First-principles data

crystal & symmetry & system & method & remark & result & experimental value \\
\hline
D0a Ni3Mo & - & (001) plane strained biaxially by +1.6% & EAM (force field) & - & energy relative to the unstrained structure 3.390 meV per atom; average of the two in-plane principal stresses (tension taken as positive) 2.788 GPa & - \\
ordered In0.5Al0.5P0.5Sb0.5 & #156 & cell parameters taken from InGaPSb & GW (G0W0 from HSE06) & - & computed band gap 1.00 eV & - \\
aluminum indium telluride (AlInTe3) & #160 & - & r2SCAN & - & hole effective mass (harmonic mean over directions) 0.470 m0 & - \\
CoPd4In3 & P2/m & +1.6% biaxial strain in the (001) plane & PBEsol & - & longest Co–X distance (X = first-shell neighbor) 2.878 Å; strain perpendicular to the (001) plane -2.229 % & - \\
RbSbTe2 & #160 & - & r2SCAN & - & electron effective mass 0.16 m0 & - \\
cesium lead zinc sulfide (Cs2PbZn2S4) & #12 & (001) biaxial strain, ε∥ = +1.6%, ε⊥ = 0 & PBEsol & - & electron effective mass 0.48 m0 & - \\
Fe-Ni compound Fe3Ni2 & #123 & - & LDA & - & total magnetic moment per atom 1.67 μB/atom & Fe0.6Ni0.4 (alloy, Fm-3m): saturation moment per atom 1.8 μB (experimental value quoted from Swartzendruber et al.) \\
silver copper indium sulfide (AgCuIn2S4) & #121 & - & PET-MAD-S 1.6 (machine-learned potential) & - & atomic volume 22.8 A^3/atom & - \\
Ba2WCuO6 & I4/mmm & -1% biaxial strain in the (001) plane & HSE06 & - & computed band gap 3.01 eV & - \\
ZnSe (zinc selenide) & #160 & (0001) biaxial strain, ε∥ = +1.5%, ε⊥ = 0 & r2SCAN & - & hole effective mass (harmonic mean over directions) 0.293 m0; energy relative to the unstrained structure 4.586 meV per atom; average of the two in-plane principal stresses (tension taken as positive) 2.206 GPa & unstrained ZnSe (F-43m): hole mass 0.6 m_e (density-of-states) \\
barium uranium chromium oxide (Ba2UCrO6) & #225 & - & r2SCAN & - & polycrystalline shear modulus in the Voigt-Reuss-Hill approximation 80.09 GPa; E_VRH 204.4 GPa; maximum site-projected spin moment 2.389 μ_B; polycrystalline Poisson's ratio ν (Hill average) 0.276; longitudinal sound velocity vl (polycrystalline) 5.824 km s⁻¹; transverse elastic wave velocity in the polycrystal 3.238 km s⁻¹ & - \\
Hg2C & Fm-3m & - & WC & - & D(E) averaged from about 0.2 eV below to about 0.2 eV above EF 0.322 states/eV per atom; average Fermi velocity 4.654 10⁵ m/s & - \\
CdSbS2Cl & #12 & - & MACE-MPA-0 (machine-learned potential) & - & E_form -0.63 eV atom⁻¹ & - \\
ordered In0.6Al0.4P0.4Sb0.6 & #160 & uniaxial [1-100] strain of +1.2% & PET-OMat-S (machine-learned potential) & - & atomic volume 30.0 A^3/atom & - \\
Cr4SbP7 & P1 & at 5 GPa & r2SCAN & - & atomic volume 13.1 A^3/atom & - \\
Ta-Cr compound Ta2Cr & #139 & - & HSEsol+SOC & without LO-TO splitting & highest-frequency Γ mode without LO–TO splitting 266 1/cm & - \\